1. Pb3HgTe4 (P4/mmm, No. 123), P = 4 GPa: r²SCAN power reflection coefficient at 589 nm 61.63 %, index of refraction at 193 nm 1.316, extinction coefficient at 193 nm 1.388
2. trigonal Se: r²SCAN+D3(BJ) (remark: doubtful: it relaxed to a cell whose proportions differ from the given one's by over 8%) mean atomic volume 27.0 Å³ per atom; vs measured: volume = 26.10 Å³/atom (diffraction)
3. RbMnSb (P4/nmm, No. 129), fixed RbMnBi cell: PBEsol+DMFT largest paramagnetic-state d-shell local moment at long times 3.929 μB, maximum instantaneous local moment of a d shell 4.009 μB
4. PdPt3Ge8 (Pm-3m, No. 221): AM05 electronic density of states near the Fermi level (within about 0.4 eV) 0.467 states/eV per atom
5. ordered TiSSe0.5Te0.5 (Pm, No. 6): rVV10 heat of formation -1.02 eV per atom
6. Ru3Rh4Co (Amm2, No. 38): DFT-LDA (remark: doubtful: it includes the strain energy of another functional's geometry) heat of formation 0.10 eV per atom
7. Sc2Co3Fe (P63/mmc, No. 194): GGA-PBEsol spin polarisation near the Fermi level -29.24 %, G_VRH 56.30 GPa, Hill Young's modulus EH 149.6 GPa, elastic modulus C11 225.0 GPa, elastic modulus C12 114.8 GPa, elastic modulus C13 94.14 GPa
8. Sc3C2 (P-3m1): HSE mean atomic volume 16.7 Å³ per atom